DFT results

When the (110) surface of fluorite NpO2 (slab thickness = 9.4 Å) is calculated with HSEsol, the theoretical electronic band gap is 2.1 eV. Experiment gives NpO2 (Fm-3m) a band gap of 2.85 eV (film, 295 K, optical absorption).